{"formula": "matlockite (ClFPb)", "case": "-2.25% (001) biaxial strain, out-of-plane dimension fixed", "xc": "DFT-LDA", "theoretical minimum vertical band gap [eV]": 3.259, "experimental value": "unstrained ClFPb (P4/nmm): band gap 5.2 eV (single crystal, reflection spectroscopy)"}
{"formula": "GaLuN3Y", "sg": "Imm2", "xc": "HSE06@PBE", "theoretical minimum vertical band gap [eV]": 2.505}
{"formula": "Al3As4In", "sg": "P-43m", "xc": "DFT-LDA", "theoretical minimum vertical band gap [eV]": 1.405}
{"formula": "InSe", "case": "two-dimensional crystal", "xc": "HSE06@PBE", "theoretical minimum vertical band gap [eV]": 2.721}
{"formula": "AlNbO6Pb2", "sg": "P4/mmm", "case": "under biaxial strain of +1% in the (001) plane", "xc": "HSE06@PBE", "theoretical minimum vertical band gap [eV]": 2.404}
{"formula": "nantokite (ClCu)", "case": "uniaxial [110] strain of +3%", "xc": "GW (G0W0@PBE)", "theoretical minimum vertical band gap [eV]": 1.413, "experimental value": "unstrained ClCu (F-43m): band gap 3.3 eV"}
{"formula": "GaSb", "xc": "PBE0", "theoretical minimum vertical band gap [eV]": 1.337, "experimental value": "band gap 0.67 eV (zincblende, 300 K)"}
{"formula": "CdS", "sg": "P63mc", "case": "at the lattice parameters of CdSe", "xc": "mBJ", "theoretical minimum vertical band gap [eV]": 2.465, "experimental value": "unstrained CdS (P63mc): band gap 2.4 eV (295 K)"}
{"formula": "Al2As3In", "sg": "I-4m2", "xc": "HSE06 hybrid DFT", "theoretical minimum vertical band gap [eV]": 1.828}
{"formula": "Cd2SeTe", "sg": "P3m1", "case": "-1.5% (11-20) biaxial strain, out-of-plane dimension fixed", "xc": "HSE06@PBE", "theoretical minimum vertical band gap [eV]": 1.029}
{"formula": "InScAl4N6", "sg": "Cm", "xc": "DFT (PBE)", "theoretical minimum vertical band gap [eV]": 2.705}
{"formula": "GeN2OSi", "sg": "P21", "xc": "HSE06@PBE", "theoretical minimum vertical band gap [eV]": 5.482}
{"formula": "BaPt2S3", "sg": "P41212", "xc": "DFT-LDA", "theoretical minimum vertical band gap [eV]": 1.082}
{"formula": "AlClO", "sg": "Pmmn", "xc": "GW (G0W0@PBE)", "theoretical minimum vertical band gap [eV]": 8.731}
{"formula": "Cu2O6TiW", "sg": "R-3", "case": "at the lattice parameters of Cu2ZrWO6", "xc": "mBJ", "remark": "doubtful: the gap is so narrow that the bands may be crossed or inverted", "theoretical minimum vertical band gap [eV]": 0.092}
{"formula": "Al2Ga3N5", "sg": "R3m", "xc": "BLYP+D3(BJ)", "theoretical minimum vertical band gap [eV]": 2.581, "experimental value": "Al0.4Ga0.6N (alloy, wurtzite, P63mc): band gap 4.22 eV (film, 295 K, optical transmission)"}
{"formula": "Ga3SbAs2", "sg": "I-4m2", "xc": "HSEsol", "theoretical minimum vertical band gap [eV]": 0.473}
{"formula": "Al2B4N5P", "sg": "P3m1", "xc": "PBE0", "theoretical minimum vertical band gap [eV]": 1.699}
{"formula": "CdHgS2", "sg": "P-4m2", "xc": "r2SCAN meta-GGA", "theoretical minimum vertical band gap [eV]": 0.621}
{"formula": "BaPbHf2O6", "sg": "Pm", "xc": "HSE06 hybrid DFT", "theoretical minimum vertical band gap [eV]": 5.271}
{"formula": "tetragonal PbTiO3", "sg": "P4mm", "case": "+0.8% uniaxial strain along [001]", "xc": "GW (G0W0@PBE)", "theoretical minimum vertical band gap [eV]": 4.381}
{"formula": "AlCuSSe", "sg": "R3m", "case": "under biaxial strain of -2.25% in the (11-20) plane", "xc": "HSE06+D4", "remark": "doubtful: the step to a band edge, which was taken from another method's bands, may not hold here", "theoretical minimum vertical band gap [eV]": 1.089}
{"formula": "Br3Cl3Cs2Pb2", "sg": "Pmm2", "xc": "optB88-vdW", "theoretical minimum vertical band gap [eV]": 1.847, "experimental value": "CsPbBr1.5Cl1.5 (alloy, Pnma): band gap 2.6 eV (diffuse reflectance)"}
{"formula": "21R-SiC", "sg": "R3m", "xc": "PW91", "theoretical minimum vertical band gap [eV]": 2.991, "experimental value": "SiC (cubic, F-43m): smallest direct gap 6.0 eV (300 K)"}
{"formula": "C3Si2", "sg": "I-4m2", "xc": "DFT-LDA", "theoretical minimum vertical band gap [eV]": 1.543}
{"formula": "AlGaN2", "sg": "P3m1", "case": "at 20 GPa", "xc": "HSE06@PBE", "theoretical minimum vertical band gap [eV]": 5.115}
{"formula": "SSeSn", "sg": "C2/m", "case": "uniaxial [010] strain of -0.5%", "xc": "r2SCAN+rVV10", "theoretical minimum vertical band gap [eV]": 1.280}
{"formula": "Ge3LiP3", "sg": "Pmc21", "xc": "HSE06@PBE", "theoretical minimum vertical band gap [eV]": 1.679}
{"formula": "Ca2F6Sr", "sg": "I4/mmm", "case": "under biaxial strain of +2% in the (001) plane", "xc": "DFT (PBE)", "theoretical minimum vertical band gap [eV]": 6.837}
{"formula": "STeW", "sg": "P-3m1", "case": "under biaxial strain of -0.75% in the (0001) plane", "xc": "GW (G0W0@PBE)", "theoretical minimum vertical band gap [eV]": 1.886}
{"formula": "HfPt2SSe5", "case": "sheet, -2% uniaxial strain along a shortest lattice vector", "xc": "HSE06@PBE", "theoretical minimum vertical band gap [eV]": 1.638}
{"formula": "AlAs3Ga2", "sg": "I-4m2", "case": "uniaxial [110] strain of +1%", "xc": "HSE06@PBE", "theoretical minimum vertical band gap [eV]": 1.261}